{"formula": "SrN2 (strontium diazenide)", "sg": "I4/mmm", "observed": "bulk modulus = 78 GPa (298 K, synchrotron powder XRD in a diamond-anvil cell)", "xc": "r2SCAN meta-GGA", "bulk modulus B0 [GPa]": 75}
{"formula": "Fe5Ga3Ge2", "sg": "P4/mmm", "case": "double counting: fixed, bands: r2scan, kelvin: 600", "xc": "r2SCAN+DMFT at 600 K with a fixed double counting, paramagnetic", "band gap of the paramagnetic state from DMFT [eV]": 0.0, "maximum single-axis long-lived local moment of the paramagnetic phase from DMFT [μB]": 1.85, "highest DMFT-calculated instantaneous local moment along the quantization axis [μB]": 2.34}
{"formula": "Li2FeF5", "sg": "C2/c", "xc": "r2SCAN+U", "total magnetic moment per atom [μB per atom]": 0.00}
{"formula": "BaPtF6 (barium hexafluoroplatinate)", "sg": "R-3", "xc": "GW (G0W0 from HSE06)", "theoretical band-gap energy [eV]": 7.42}